DFT results

Crystal  Space group  System  Method  Remark  Result  experiment
Hf4AsN2S  P-6m2  -  PET-OMat-S (machine-learned potential)  -  shear modulus (Hill average) 104.6 GPa; Young's modulus (Hill average) 261.5 GPa; elastic constant C11 279.3 GPa; elastic constant C12 105.4 GPa; elastic constant C13 120.3 GPa; elastic constant C33 325.4 GPa  -
NbAu3Se4  P-43m  -  TASK  -  mean electron mass 0.24 m_e  -
Ti2HfGeC4  P3m1  -  PET-OMat-S (machine-learned potential)  -  elastic constant C44 57.57 GPa; Poisson's ratio (Hill average) 0.347; longitudinal speed of sound in a polycrystal 6.042 km/s; transverse speed of sound in a polycrystal 2.926 km/s; elastic Debye temperature 409.9 K  -
AlCuTi  P6_3/mmc  -  DFT-PBEsol  -  elastic constant C33 173.0 GPa; elastic constant C44 72.84 GPa; Drude plasma energy (mean over directions) 4.085 eV; Drude plasma energy (in the basal plane) 2.614 eV; Drude plasma energy (along c) 6.033 eV; resistivity times mean free path, ρλ (mean over directions) 8.846 10⁻¹⁶ Ω m²  -
SmKTe2  R-3m  -  DFT-PBEsol  -  density of states within about 0.2 eV of the Fermi level 2.475 states/eV per atom; mean Fermi velocity 0.586 10⁵ m/s; spin polarisation near the Fermi level 95.58 %; largest spin moment on one atom 5.282 μB  -
In2ScYN4  C2/m  -2.4% (001) biaxial strain  DFT-HSE06  -  calculated smallest direct gap 3.150 eV  -
CrAu3  Pm-3m  -  optB86b-vdW  not the ground state  net moment 0.0 μB/atom  -
Hf3ZrC4  Pm-3m  -  DFT-r2SCAN  -  lattice constant a 4.658 Å; density 11.09 g/cm³; mean distance to the nearest neighbour 2.329 Å  -
NiCo  R-3m  -  DFT-HSE06  -  calculated band gap 0.0 eV  -
CdNi4Nd  F-43m  -  PBEsol+DMFT  -  largest lasting moment of a d shell in the paramagnet 0.121 μB; largest instantaneous moment of a d shell 0.996 μB; mass enhancement of the quasiparticles 1.623  -
ordered Rb1.25Li0.75O  P-43m  -  r²SCAN+rVV10  doubtful: it includes the strain energy of another functional's geometry  energy of mixing from Li2O and Rb2O in the Fm-3m structure 443.4 meV/atom  -
scrutinyite (PbO2)  -  -  DFT (LDA)  -  volume 13 Å³/atom  volume 13.49 Å³/atom (diffraction)
BeCd3Te4  R3m  -  DFT-HSE06  -  calculated band gap 1.8 eV  -
L12 AuPd3  Pm-3m  -  HISS  -  calculated band gap 0.0 eV  -
YCN2F  Cmcm  -  DFT-HSE06  -  calculated smallest direct gap 4.081 eV  -
MnCr2Zr  F-43m  -  DFT-PBEsol  -  energy of formation 0.1 eV/atom  -